Simulation summary

Task: estimate the HSE06@PBE result for Al₈Se₅S₃ [Pm] (+0.8% biaxial strain in the (001) plane).
Answer: computed E_g^dir 1.839 eV

Task: estimate the r2SCAN+rVV10 result for a two-dimensional (2D) nanosheet of LaOBiS₂ (+2% biaxial strain in its plane).
Answer: computed E_g^dir 1.184 eV

Task: estimate the HSE06@PBE result for SnSi7C8 [Pm] (+2.25% shear strain between [010] and [001]).
Answer: computed E_g^dir 2.471 eV

Q: What does PBE give for ZnCaO₂ [P3m1]?
A: The computed E_g^dir is 1.785 eV.

Task: estimate the HSE03 result for SnZrPb₂O₆ [P4mm].
Answer: computed E_g^dir 3.654 eV

In the lab, SiC (3C, F-43m) shows a smallest direct gap of 6.0 eV (298 K).
Task: estimate the r²SCAN result for 4H-silicon carbide [P6₃mc].
Answer: computed E_g^dir 3.772 eV

In the lab, GaP (P63mc) shows a band gap of 2.19 eV (nanostructure, film, 10 K, photoluminescence excitation).
Q: What does GW (G₀W₀@PBE) give for GaP (gallium phosphide) [P6₃mc] (on the lattice of GaAs)?
A: The computed E_g^dir is 1.557 eV.

Task: estimate the LDA result for ScTaO₄ (scandium tantalate) [Cmmm] (on the lattice of VTaO4).
Answer: computed E_g^dir 2.580 eV

As measured, ZrTiO4 (alloy, Pbcn) has a band gap of 3.65 eV (diffuse reflectance at room temperature).
Task: estimate the GW (G₀W₀@PBE) result for ZrTiO4 [R-3m].
Answer: computed E_g^dir 3.217 eV

Q: What does PBEsol give for InSc₂Y₂N₅ [R3m]?
A: The computed E_g^dir is 1.226 eV.

Task: estimate the PBE result for Ti₂SrCaO₆ [P4/mmm] (at 1.5 GPa).
Answer: computed E_g^dir 2.112 eV

Task: estimate the HSE06@PBE result for YKO₂ [R-3m].
Answer: computed E_g^dir 5.702 eV

Task: estimate the HSE06@PBE result for GaInY₂O₆ [P-6m2] (on the lattice of Bi2InGaO6).
Answer: computed E_g^dir 3.318 eV

Task: estimate the PBEsol result for Cd₂SSe [P3m1].
Answer: computed E_g^dir 0.628 eV

Q: What does PBE give for SnSi₂C₃ [Cm]?
A: The computed E_g^dir is 1.343 eV.

Experimentally, ZnLaAsO (tetragonal ZrCuSiAs-type, P4/nmm) at ambient pressure has a band gap of 1.5 eV (quoted from earlier work).
Task: estimate the PBEsol result for ZnLaAsO [P4/nmm] (at 4 GPa).
Answer: computed E_g^dir 0.345 eV

Task: estimate the GW (G₀W₀@PBE) result for CSi₃O₈ [Cmmm].
Answer: computed E_g^dir 4.146 eV

Task: estimate the HSE06 result for a two-dimensional (2D) nanosheet of GaSbSe₃.
Answer: computed E_g^dir 1.648 eV

Task: estimate the PBE0 result for Cd3SeTe2 [Imm2] (+3.6% shear strain between [010] and [100]).
Answer: computed E_g^dir 2.081 eV

Experimentally, unstrained BaTiO3 (Pm-3m) has a band gap of 3.41 eV (thermal gap from high-temperature equilibrium conductivity (above 600 C), conductivity minimum vs PO2).
Task: estimate the GW (G₀W₀@PBEsol) result for cubic perovskite barium titanate (+1.5% uniaxial strain along [001]).
Answer: computed E_g^dir 3.255 eV

Q: What does HSEsol give for Zr3Si3N8 [P-6]?
A: The computed E_g^dir is 3.178 eV.

Experimentally, PbS (rocksalt, Fm-3m) at ambient pressure has a smallest direct gap of 0.41 eV (300 K).
Q: What does rSCAN give for galena (lead sulfide) (at 6 GPa)?
A: The computed E_g^dir is 0.306 eV.

Task: estimate the LDA result for zinc blende SiGe.
Answer: computed E_g^dir 1.484 eV

Q: What does HSEsol give for PbZrO₃ (lead zirconate) [Amm2]?
A: The computed E_g^dir is 3.898 eV.